Simulation summary

Experimentally, HfSi2 (Cmcm) has a resistivity of 60 μΩ cm (orthorhombic, 298 K). According to GGA-PBEsol, ZrSi2-type hafnium disilicide has a ρ(300 K) of 16.0 micro-ohm cm.
At the r²SCAN level, the Sr-Pd-In compound Sr2Pd4In3 (#64) shows a ρ(300 K) of 34.0 micro-ohm cm.
According to r²SCAN, Y3As2Se (#71) has a ρ(300 K) of 16.9 micro-ohm cm.
According to r²SCAN, the Ho-Ni-Al compound Ho3Ni6Al2 (#229) has a ρ(300 K) of 60.6 micro-ohm cm.
According to r²SCAN, Ni3RuSi4 (Pm) has a ρ(300 K) of 25.1 micro-ohm cm.
According to r²SCAN, Nb2Te2Se (#12) has a ρ(300 K) of 169.9 micro-ohm cm.
As measured, Ti3GeC2 (P63/mmc) has a resistivity of 26 μΩ cm (295 K). At the GGA-PBEsol level, Ti3GeC2 (#194) shows a ρ(300 K) of 15.3 micro-ohm cm.
According to r²SCAN, the Ni-Rh-Ga compound NiRh2Ga3 (#123) has a ρ(300 K) of 22.2 micro-ohm cm.
At the r²SCAN level, the zirconium nickel silicide Zr2NiSi (#11) shows a ρ(300 K) of 58.8 micro-ohm cm.
According to r²SCAN, CaTaN2 (R-3m) has a ρ(300 K) of 63.3 micro-ohm cm.
At the r²SCAN level, the neodymium bismuth telluride Nd5Bi4Te (#87) shows a ρ(300 K) of 28.9 micro-ohm cm.
At the r²SCAN level, the Y-Hg compound YHg (#221) shows a ρ(300 K) of 32.1 micro-ohm cm.
At the r²SCAN level, Ho2Pt8B (Amm2) shows a ρ(300 K) of 32.5 micro-ohm cm.
According to GGA-PBEsol, thorium digermanide (#65) has a ρ(300 K) of 39.6 micro-ohm cm.
At the r²SCAN level, the Y-Pd compound Y3Pd5 (#63) shows a ρ(300 K) of 21.5 micro-ohm cm.
According to r²SCAN, the Mg-Cd-In compound Mg2Cd5In5 (#12) has a ρ(300 K) of 12.4 micro-ohm cm.
According to GGA-PBEsol, the magnesium ruthenium germanide Mg2RuGe (#194) has a ρ(300 K) of 31.1 micro-ohm cm.
According to GGA-PBEsol, Zr2SbO2 (#139) has a ρ(300 K) of 36.6 micro-ohm cm.
According to GGA-PBEsol, YPt8P2 (C2/m) has a ρ(300 K) of 31.1 micro-ohm cm.
According to r²SCAN, the hafnium zirconium nitride HfZrN2 (#166) has a ρ(300 K) of 18.6 micro-ohm cm.
According to r²SCAN, the La-Au-Al compound LaAu2Al3 (#12) has a ρ(300 K) of 29.2 micro-ohm cm.
In the lab, VB (Cmcm) shows a resistivity of 35 μΩ cm (CrB type). At the GGA-PBEsol level, CrB-type VB (Cmcm) shows a ρ(300 K) of 9.0 micro-ohm cm.
According to GGA-PBEsol, LiHo4Al3 (I4/mmm) has a ρ(300 K) of 58.0 micro-ohm cm.
According to r²SCAN, the scandium magnesium oxide Sc2MgO (#166) has a ρ(300 K) of 49.8 micro-ohm cm.
According to r²SCAN, the dysprosium selenide Dy4Se3 (#166) has a ρ(300 K) of 82.3 micro-ohm cm.
As measured, Ca (Fm-3m) has a resistivity of 3.6 μΩ cm (fcc, 295 K). According to r²SCAN, fcc calcium has a ρ(300 K) of 6.3 micro-ohm cm.
At the r²SCAN level, the Pr-Cu-Sn compound Pr2Cu2Sn3 (#63) shows a ρ(300 K) of 49.0 micro-ohm cm.
According to GGA-PBEsol, cubic Laves phase LaNi2 has a ρ(300 K) of 29.8 micro-ohm cm.
At the r²SCAN level, cubic Laves phase LaMg2 shows a ρ(300 K) of 54.0 micro-ohm cm.
According to GGA-PBEsol, the lanthanum rhodium silicide LaRh6Si4 (#187) has a ρ(300 K) of 21.7 micro-ohm cm.
At the r²SCAN level, W2Si (I4/mcm) shows a ρ(300 K) of 22.8 micro-ohm cm.
According to r²SCAN, the scandium tin nitride Sc3SnN (#221) has a ρ(300 K) of 33.5 micro-ohm cm.